DFT results

| Crystal | Symmetry | Case | Functional | Remark | Result | experiment |
|---|---|---|---|---|---|---|
| tetragonal MnCo₃ | P4/mmm | - | PBEsol | - | DOS near E_F (about ±0.2 eV) 1.403 states/eV per atom; degree of spin polarisation around E_F -31.52 %; maximum spin magnetic moment on a single atom 2.746 μ_B | Co0.75Mn0.25 (alloy, Fm-3m): ordered moment 0.6 μB (for Co, average moment) |
| Hf2S2SeTe | Cm | at 4 GPa | OFR2 | - | DOS near E_F (about ±0.2 eV) 0.074 states/eV per atom | - |
| cubic NbCo₂Ge | Fm3̄m | - | HSE06 | - | DOS near E_F (about ±0.2 eV) 0.213 states/eV per atom; degree of spin polarisation around E_F 88.54 %; maximum spin magnetic moment on a single atom 1.545 μ_B | - |
| tetragonal BaPtCdGa₂ | I4̄m2 | [110] axis strained uniaxially by -0.75% | r2SCAN-L | - | DOS near E_F (about ±0.2 eV) 0.642 states/eV per atom | - |
| orthorhombic MgPd₃ | Pmmn | pressurized to 3 GPa | PBEsol | - | DOS near E_F (about ±0.2 eV) 0.756 states/eV per atom | - |
| cubic ordered Cd₀.₅Zn₀.₅ | Pm3̄m | - | TM | - | DOS near E_F (about ±0.2 eV) 0.371 states/eV per atom | - |
| orthorhombic La₃Li₂Sn₂ | Immm | (001) biaxial strain, ε = +1.2% | PBEsol | - | DOS near E_F (about ±0.2 eV) 1.022 states/eV per atom; strain-induced change in total energy 1.445 meV/atom; avg. in-plane stress (+ = tension) 0.753 GPa | - |
| tetragonal BaPdGa₆ | P4/mmm | (001) biaxial strain, ε = +1% | r2SCAN | doubtful | DOS near E_F (about ±0.2 eV) 0.340 states/eV per atom | - |